DFT results

According to DFT (LDA), a neutral Bi vacancy (site 1 of 3) in Bi3ScS6 (P2_1/m, #11) (40-atom host supercell, chemical potentials taken from the elemental phases) (remark: doubtful: it includes the strain energy of another functional's geometry) has a formation energy of 2.7 eV.
According to r2SCAN+rVV10, a neutral Zn-on-Sc antisite in ScZn2Ge (P4/mmm) (32-atom cell, from the pure elements) has a formation energy of 3.3 eV.
At the DFT-HSE06 level, a neutral S vacancy in Y4PtSe2S (P2/m) (32-atom cell) shows a density of states within about 0.4 eV of the Fermi level of 0.511 states/eV per atom.
According to SOGGA11, Ni3PdPtFe3 (P4mm, #99) has a density of states within about 0.4 eV of the Fermi level of 1.108 states/eV per atom, a spin polarisation near the Fermi level of -42.62 % and a largest spin moment on one atom of 2.876 μB.
According to AM05, Ni substituting for Au in Hf4Pt3Au (Pm) (1 in 4) has a density of states within about 0.4 eV of the Fermi level of 0.675 states/eV per atom.
According to r2SCAN+SOC, substitutional Pb on the In site (3-fold site) in In5Ba3 (P6_3/mmc, #194) (substitution level 1/20) (remark: doubtful: it includes the strain energy of another functional's geometry) has a substitution energy of -0.3 eV.
According to rVV10, substitutional Ti on the Hf site in ordered Hf0.25Zr0.75S0.25Te1.75 (P3m1, #156) (substitution level 1/4) has a substitution energy of 0.4 eV.
At the DFT-r2SCAN level, RuSrSb2 (100) (P4/nmm, #129) (thickness t = 4.4 Å) shows a mean distance to the nearest neighbour of 2.749 Å, a distance between the film's outermost nuclei of 3.837 Å and a shortest distance between two atoms of 2.497 Å.
At the DFT-r2SCAN level, the (110) surface of BiO2 (C2/c) (10.7 Å film) shows a mean distance to the nearest neighbour of 2.103 Å, a distance between the film's outermost nuclei of 9.958 Å and a shortest distance between two atoms of 2.045 Å.
At the DFT (LDA) level, a neutral Sc vacancy in Pd2ScY (Fm-3m, #225) (32-atom host supercell, chemical potentials taken from the elemental phases) shows a formation energy of 1.7 eV.
According to DFT-PBEsol, a (001) thin film of TiScSi (film thickness ~7 Å, plane indexed on the ordered lattice, Zr replacing the outermost Sc atoms) has a work function of 3.3 eV.
At the DFT-r2SCAN level, Ba3Fe2SnO9 (P-3m1) shows an elastic constant C44 of 84.60 GPa, a largest spin moment on one atom of 3.412 μB, a Poisson's ratio (Hill average) of 0.249, a longitudinal speed of sound in a polycrystal of 6.451 km/s, a transverse speed of sound in a polycrystal of 3.729 km/s and an elastic Debye temperature of 526.1 K.
According to HISS, YTOS (101) (I4/mmm, #139) (thickness t = 7.4 Å) has an electron affinity of 3.0 eV.
At the B1WC level, CsCl2 (I4/mmm, #139) shows a calculated widest gap near the Fermi level of 4.128 eV and a calculated gap between filled and empty levels of 4.128 eV.
At the r2SCAN+D3(BJ)-ATM level, Ga3PdPt2Mg3 (10-10) (P-62m, #189) (thickness t = 12.0 Å) shows a work function of 4.0 eV.
According to DFT-PBEsol, Ni15FeMn4 (P4/mmm, #123) has a density of states within about 0.4 eV of the Fermi level of 1.009 states/eV per atom, a spin polarisation near the Fermi level of 6.02 %, a shear modulus (Hill average) of 110.2 GPa, a Young's modulus (Hill average) of 281.3 GPa, an elastic constant C11 of 299.1 GPa and an elastic constant C12 of 166.4 GPa.
According to rSCAN, pyrochlore scandium disilicate (Fd-3m, #227) has a hole mass (harmonic mean over directions) of 1.406 m_e.
At the DFT-PBEsol level, a neutral O vacancy in MnScAsO (P4/nmm, #129) (32-atom simulation cell) shows a density of states within about 0.4 eV of the Fermi level of 0.391 states/eV per atom, a spin polarisation near the Fermi level of -9.26 % and a largest spin moment on one atom of 2.392 μB.
According to DFT-r2SCAN, RhZrMg2 (P4mm, #99) has a density of states within about 0.2 eV of the Fermi level of 0.657 states/eV per atom and a mean Fermi velocity of 2.993 10⁵ m/s.
According to PET-OMAD-S (machine-learned potential), In3P2Sb (Cmc2_1, #36) (remark: without LO-TO splitting) has a highest zone-center phonon of 317 cm-1. As measured, In3P2Sb (alloy, F-43m) has a highest zone-centre phonon of 295 cm⁻¹ (film, room-temperature Raman scattering).
According to BLYP, AlFe2W (110) (P4/mmm, #123) (thickness t = 4.0 Å) (remark: doubtful: it includes the strain energy of another functional's geometry) has a surface energy of 1.8 J/m2.
At the HSE12s level, TiSc4O4Se4 (C2/m, #12) shows a calculated band gap of 0.7 eV.
At the DFT-HSE06 level, substitutional O on the Br site in rock-salt silver bromide (substitution level 1/16) (remark: doubtful: the run may have ended in a false, metastable or unconverged electronic or spin state) shows a substitution energy of 2.8 eV.
At the DFT (LDA) level, CaBi2O4 (C2/m) shows a calculated smallest direct gap of 2.033 eV.
According to DFT-PBEsol, a neutral Al vacancy (next to 8 Cu and 4 Mn) in MnCu4ZnAl2 (P4/mmm) (32-atom cell) has a density of states within about 0.4 eV of the Fermi level of 0.415 states/eV per atom, a spin polarisation near the Fermi level of -21.32 %, a net spin moment of the cell of 13.28 μB and a largest spin moment on one atom of 3.270 μB.
At the vdW-DF2 level, Pd4Pt4Mg (I4/mmm, #139) shows a volume of 17 Å³/atom.
At the DFT-r2SCAN level, substitutional Ti on the Mg site in pyrite-type magnesium peroxide (substitution level 1/16) shows a net spin moment of the cell of 2 μB and a largest spin moment on one atom of 0.789 μB.
According to HISS, the (010) surface of SnGeTe2 (Cm) (4.3 Å film) (remark: doubtful: it includes the strain energy of another functional's geometry) has a surface energy of 0.2 J/m2.
At the DFT-HSE06 level, Pb3MgS2Se2 (10-10) (R-3m, #166) (thickness t = 4.7 Å) shows a surface energy of 0.2 J/m2.
At the DD-r2SCANH level, MgSn2ZnO4 (Pm) shows a calculated widest gap near the Fermi level of 2.722 eV and a calculated gap between filled and empty levels of 2.722 eV.
At the HSEsol level, substitutional Y on the Cr site in MoSi2-type AlCr2 (substitution level 1/18) shows a density of states within about 0.4 eV of the Fermi level of 0.457 states/eV per atom.
At the r2SCAN+SOC level, SnKH (010) (P2_1/m, #11) (thickness t = 6.9 Å) shows an ionization potential of 2.9 eV.